Within r²SCAN+rVV10, Th2NF5 (I41/amd) is found to have a formation energy of -3.91 eV per atom. Within r²SCAN, radium strontium thorium oxide (RaSrTh2O6) (R3) is found to have a density of 7.95 g/cm³, an energy above competing phases of 57 meV/atom and a cohesive energy of 6.80 eV/atom. GdBO3 (gadolinium orthoborate) (P-1) was studied in r²SCAN, where its volume equals 12.2 Å³ per atom. When GdBO3 (P63/mmc) is measured, the volume is 12.60 Å³/atom (diffraction). the Hf-Pd-Cd compound HfPd2Cd (Fm-3m) was studied in r²SCAN, where its magnetic moment equals 0.00 μB per atom. strontium gadolinium manganese oxide (Sr3GdMn2O8) (Amm2) was studied in r²SCAN, where its volume equals 12.8 Å³ per atom. MnO2 (manganese(IV) oxide) (P63/m) was studied in r²SCAN+U, where its largest atomic moment equals 2.61 μB, its magnetisation equals 0.00 T and its lead of parallel spins over the best other order equals -21 meV per magnetic atom. When MnO2 (rutile, P42/mnm) is measured, the ordered moment is 2.34 μB (for Mn, neutron scattering). Within r²SCAN+rVV10, strontium magnesium phosphide (Sr2MgP2) (Pnma) is found to have a density of 3.23 g/cm³, an energy above competing phases of 14 meV/atom and a cohesive energy of 3.78 eV/atom. Within r²SCAN, matlockite-type calcium chlorofluoride is found to have a volume of 17.1 Å³ per atom. Experiment gives it a volume of 17.23 Å³/atom (diffraction). Within GGA-PBE, the Nb-Mn-Ga compound Nb2Mn3Ga (P63/mmc) is found to have a largest atomic moment of 1.38 μB, a magnetisation of 0.00 T, a size of the spin polarisation at Fermi level of 0.0 % and a lead of parallel spins over the best other order of -10 meV per magnetic atom. Within r²SCAN+rVV10, Na3B3OBr (I4/mmm) is found to have a density of 2.72 g/cm³, an energy above competing phases of 164 meV/atom and a cohesive energy of 4.29 eV/atom. rubidium platinum arsenide (Rb2PtAs2) (Cmcm) was studied in r²SCAN+rVV10, where its shear modulus equals 12 GPa and its Young's modulus equals 31 GPa. the U-Hf-Re compound U3Hf9Re2 (P63/mmc) was studied in r²SCAN (remark: the magnetic order is undecided), where its largest atomic moment equals 1.29 μB, its magnetisation equals 0.22 T and its size of the spin polarisation at Fermi level equals 16 %. Within r²SCAN+rVV10, TlNO3 (thallium mononitrate) (Pnma) is found to have a volume of 15.3 Å³ per atom. Within r²SCAN+D4, RhO(OH) (Pmn21) is found to have a calculated least direct gap of 1.62 eV. Within HSE06, NiSi3P4 (P-43m) is found to have a calculated least direct gap of 1.25 eV. calcium lanthanum fluoride (Ca2LaF7) (I4/mmm) was studied in r²SCAN, where its formation energy equals -4.30 eV per atom.